Calculated properties

Measurements on Ta4GaTe4Se4 (F-43m) find a volume of 24.51 Å³/atom (295 K, diffraction). When Ta$_{4}$GaTe$_{4}$Se$_{4}$ (space group #216) is calculated with DFT (PBE), the volume per atom is 24.5 Å³ per atom.
We ran r²SCAN+D4 on CN4S3 (space group P1) and found that its D$_{calc}$ is 1.92 g/cm^3 and its energy above the convex hull of competing phases is 575 meV atom⁻¹.
We ran r²SCAN+U on WVCl$_{5}$ (space group #8) and found that its formation enthalpy is -1.21 eV per atom.
In the lab, Na3PS4 (P-421c) shows a volume of 21.44 Å³/atom (300 K, diffraction). We ran DFT (r2SCAN) on tetragonal Na3PS4 (space group P-421c) and found that its volume per atom is 21.3 Å³ per atom.
We ran r²SCAN+rVV10 on CsSr2Cl5 (space group I4/mcm) and found that its magnetization M is 0.00 μB per atom.
We ran r²SCAN+rVV10 on K2PdBr3F3 (space group P3m1) and found that its volume per atom is 23.8 Å³ per atom.
When Al$_{2}$NiLi (space group #225) is calculated with DFT (PBE), the magnetization M is 0.00 μB per atom.
We ran r²SCAN+rVV10 on Ti$_{2}$N$_{2}$IF (space group #11) and found that its volume per atom is 16.8 Å³ per atom.
We ran r²SCAN+U on Ti$_{2}$AcSrO$_{6}$ (space group #225) and found that its maximum local moment m$_{max}$ is 0.36 μ_B, its μ$_{0M}$ is 0.09 T, its spin polarization ratio at the Fermi energy (absolute value) is 97 % and its energy of the lowest non-ferromagnetic order relative to the ferromagnetic state is 8 meV per magnetic atom.
When NbSn$_{2}$Na$_{3}$N$_{4}$ (space group #164) is calculated with DFT (r2SCAN), the magnetization M is 0.00 μB per atom.
We ran DFT (r2SCAN) on PdLi$_{2}$Sb$_{2}$ (space group #14) and found that its magnetization M is 0.00 μB per atom.
We ran DFT (r2SCAN) on Cr$_{4}$FeS$_{8}$ (space group #216) and found that its formation enthalpy is -0.88 eV per atom.
We ran DFT (PBE) on VOs$_{2}$Si (space group #225) and found that its formation enthalpy is -0.33 eV per atom.
Experimentally, AgBr (rock-salt, Fm-3m) has a formation enthalpy of -100.6 kJ/mol (298 K). When AgBr (space group #194) is calculated with DFT (r2SCAN), the formation enthalpy is -0.45 eV per atom.
We ran DFT (r2SCAN) on double perovskite TaPrBa$_{2}$O$_{6}$ (space group #12) (remark: 4f levels left out) and found that its computed band gap is 4.05 eV.
Experimentally, LuNiGe2 (Immm) has a volume of 16.95 Å³/atom (293 K, diffraction). When LuNiGe2 (space group Immm) is calculated with DFT (r2SCAN), the volume per atom is 16.8 Å³ per atom.
When NaFe2F6 (space group Cm) is calculated with r²SCAN+rVV10, the maximum local moment m$_{max}$ is 3.73 μ_B, the μ$_{0M}$ is 0.00 T and the spin polarization ratio at the Fermi energy (absolute value) is 4 %.
We ran hybrid DFT (HSE06) on LuTlF$_{6}$ (space group #187) and found that its computed band gap is 3.84 eV.
We ran HSE06 under pressure (with r²SCAN's cells and pressures) on vacancy-ordered double perovskite Cs2TeBr6 (space group Fm-3m) and found that its HSE06 band gap volume deformation potential is 2.24 eV and its HSE06 volume deformation potential of the minimum direct band gap is 1.40 eV.
When BiTeI (P3m1) is measured, the formation enthalpy is -82.58 kJ/mol (298 K, EMF data of Aliev and Babanly 2008). We ran r²SCAN+D3 on BiTeI (space group #156) and found that its formation enthalpy is -0.41 eV per atom.
When MgCl2 (R-3m) is measured, the band gap is 9.2 eV. When MgCl2 (space group P-62m) is calculated with hybrid DFT (HSE06), the computed lowest direct bandgap is 4.80 eV.
We ran a Pourbaix diagram (r²SCAN, with tabulated energies of ions and oxides) on Rh$_{2}$MoNa$_{3}$As$_{3}$ (space group #11) (pH: 7) and found that its Gibbs free energy relative to the stable Pourbaix phases at 1.23 V and pH 7 is 3.79 eV per atom, its fraction of atoms, not counting oxygen and hydrogen, that pass into solution or the gas phase at pH 7 and a potential of 1.23 V is 78 % and its volume of O-bearing solid corrosion products normalized to the volume of material consumed (pH 7, 1.23 V) is 0.4.
We ran r²SCAN+rVV10 on TaBS (space group P-3m1) and found that its minimum plasma frequency over all directions is 0.64 eV, its maximum plasma frequency over all directions is 3.62 eV, its root mean square Fermi velocity is 5.41 10⁵ m/s, its bulk resistivity times mean free path, ρ$_{0λ}$ is 35.6 10⁻¹⁶ Ω m², its product of bulk resistivity and mean free path along the most favourable axis is 24.1 10⁻¹⁶ Ω m² and its resistivity–mean free path product along the least favorable axis is 918.7 10⁻¹⁶ Ω m².
In the lab, MnSb2O6 (P321) shows a band gap of 1.78 eV (nanostructure, photoacoustic spectroscopy). When MnSb$_{2}$O$_{6}$ (space group #150) is calculated with r²SCAN+U, the computed band gap is 1.27 eV.
When MoCu$_{2}$I$_{2}$Cl$_{3}$ (space group #38) is calculated with r²SCAN+rVV10, the magnetization M is 0.00 μB per atom.
In experiments on V2O3 (Ia-3), the ordered moment is 0.71 μB (cubic bixbyite, for V, 4 K, neutron powder diffraction). We ran DFT (r2SCAN) on V$_{2}$O$_{3}$ (space group #206) and found that its maximum local moment m$_{max}$ is 1.65 μ_B, its μ$_{0M}$ is 0.91 T, its spin polarization ratio at the Fermi energy (absolute value) is 100 % and its energy of the lowest non-ferromagnetic order relative to the ferromagnetic state is 7 meV per magnetic atom.
We ran r²SCAN+U on FeSn2F6 (space group C2) and found that its volume per atom is 16.3 Å³ per atom.
We ran r²SCAN+rVV10 on Ru2Cl3F5 (space group C2) and found that its magnetization M is 0.40 μB per atom.
We ran DFT (r2SCAN) on CuGd$_{3}$O$_{6}$ (space group #12) and found that its magnetization M is 0.00 μB per atom.
We ran r²SCAN+rVV10 on CoI$_{2}$ (space group #137) and found that its magnetization M is 0.00 μB per atom.
We ran DFT (r2SCAN) on Mo$_{3}$LiSe$_{3}$ (space group #12) and found that its formation enthalpy is -0.72 eV per atom.
When RuPu$_{2}$Si$_{3}$ (space group #69) is calculated with DFT (r2SCAN), the magnetization M is 0.00 μB per atom.